First-principles data

[DFT (PBE)] cubic PbHfO3 in Pm-3m: V/N = 14.5 A^3/atom; vs experimental value: PbHfO3 (Pbam): volume 14.12 Å³/atom (diffraction)
[LAK] rhombohedral Li2GeTeO6 in R3, under biaxial strain of +2% in the (0001) plane: V/N = 9.8 A^3/atom
[DFT (PBEsol)] tetragonal ZrNF in P4/nmm: V/N = 11.9 A^3/atom
[PW91] O3-type CrNaS2 in R-3m: V/N = 18.1 A^3/atom; vs experimental value: volume 17.67 Å³/atom (4 K, diffraction)